With Stillinger-Weber (force field), we obtain for zinc-blende ZnS in F-43m (+2% biaxial strain in the (111) plane) a lowest optical phonon at the zone centre (negative if imaginary) of 460.7 cm⁻¹.
Calculations on a free-standing 2D crystal of ordered W$_{0.5}$Mo$_{0.5}$SSe (biaxially strained in plane by +2.25%) with HSE06@PBE yield an electron affinity of 3.9 eV.
With DFT-r2SCAN, we obtain for HfTaN2 in P-6m2 a volume of 11 Å³ per atom.
Calculations on B3 OZn (ε$_{biax}$ = +2% in the (111) plane, all other strains zero) with Tersoff (force field) yield an energy relative to the unstrained cell of 9.289 meV/atom and a mean in-plane stress, positive in tension of 6.064 GPa.
With PET-OMAD-S (machine-learned potential), we obtain for zinc-blende CdTe in F-43m (+1% uniaxial strain along [001]) (remark: without LO-TO splitting) a top optical phonon of 144 cm⁻¹. Measurements on unstrained CdTe (F-43m) find a highest zone-centre phonon of 141 cm⁻¹ (Raman scattering).
With DFT (LDA), we obtain for AlCr$_{2}$CuSe$_{6}$ in No. 146 a calculated band gap of 0.0 eV.
With DFT-PBE, we obtain for ReRu$_{2}$Si$_{2}$Y in No. 65 ([100] axis strained uniaxially by +2%) a calculated band gap of 0.0 eV.
Calculations on MgCdSe2 in R3m with DFT-PBE yield a volume of 28 Å³ per atom.
Calculations on NbO$_{4}$W in No. 65 (biaxial ε$_{∥}$ = +2%, (001) plane) with DFT-PBE yield a longest distance from Nb to its first shell of neighbours of 2.108 Å and a strain normal to the (001) plane of -1.332 %.
Calculations on cubic Cl$_{3}$PbRb (at a pressure of 2 GPa) with HSE06@PBE yield a calculated smallest direct gap of 2.239 eV.
With DFT-r2SCAN, we obtain for Ba$_{2}$O$_{6}$PbTi in No. 123 a lowest optical phonon at the zone centre (negative if imaginary) of -310.2 cm⁻¹.
Calculations on ordered Nb$_{0.5}$Ta$_{0.5}$C in No. 123 with SevenNet-l3i5 (machine-learned potential) yield a shear modulus (Hill average) of 162.3 GPa, a Young's modulus (Hill average) of 414.5 GPa, an elastic constant C11 of 513.5 GPa, an elastic constant C12 of 276.7 GPa, an elastic constant C13 of 136.2 GPa and an elastic constant C33 of 663.5 GPa.
With SevenNet-0 (machine-learned potential), we obtain for a free-standing 2D crystal of ordered MnSe$_{0.75}$Te$_{0.25}$ (uniaxial strain of -0.75% parallel to the shortest primitive vector) an energy relative to the unstrained cell of 0.227 meV/atom and a uniaxial stress, positive in tension of -0.291 N/m.
Calculations on CHfOPb in No. 156 with rev-vdW-DF2 yield a density of 9.257 g/cm³, a mean distance to the nearest neighbour of 2.160 Å, a shortest distance from O to its first shell of neighbours of 1.998 Å and a longest distance from O to its first shell of neighbours of 1.998 Å.
Calculations on HfSe$_{6}$Zr$_{2}$ in No. 71 with MACE-MPA-0 (machine-learned potential) (remark: without LO-TO splitting) yield a top optical phonon of 192 cm⁻¹.
Calculations on Sb2O5 in P21/c (at 5 GPa) with vdW-DF2 yield a calculated band gap of 0.5 eV. Measurements on Sb2O5 (phase not stated) find a band gap of 3.0 eV (anodic passive film on the metal).
With DFT-PBEsol, we obtain for ordered Cd$_{0.25}$Zn$_{0.75}$O in No. 121 (lattice fixed to that of MgZn$_{3}$O$_{4}$) (remark: doubtful: the gap is so narrow that the bands may be inverted) a mean electron mass of 0.06 electron masses.
With DFT-PBE, we obtain for LiNbO3-type LiO$_{3}$Ta (remark: without LO-TO splitting) a top optical phonon of 886 cm⁻¹.
With PET-OMat-S (machine-learned potential), we obtain for BiLi$_{3}$ in No. 194 ([11$\bar{2}$0] axis strained uniaxially by +2.4%) an energy relative to the unstrained cell of 2.187 meV/atom and a uniaxial stress, positive in tension of 1.350 GPa.
Calculations on MoN$_{2}$Ti in No. 25 with DFT-PBEsol (remark: without LO-TO splitting) yield a top optical phonon of 628 cm⁻¹.
Calculations on ordered Cu$_{2}$Sn$_{0.5}$Si$_{0.5}$O$_{4}$ in No. 10 with DFT-PBEsol yield a volume of 10 Å³ per atom.
With DFT-PBE, we obtain for β-Si3N4 in P63/m an energy of formation of -1.1 eV per atom. When it is measured, the formation enthalpy is -828 kJ/mol, or -1.226 eV/atom (powder, 298.15 K, fluorine combustion calorimetry).
With DFT-PBE, we obtain for S$_{7}$SeTa$_{3}$W in No. 156 a calculated band gap of 0.0 eV.
Calculations on ordered Sc$_{0.5}$In$_{0.5}$N in No. 156 (biaxial ε$_{∥}$ = -1.5%, (0001) plane) with DFT-PBEsol yield a strain normal to the (0001) plane of 1.883 %.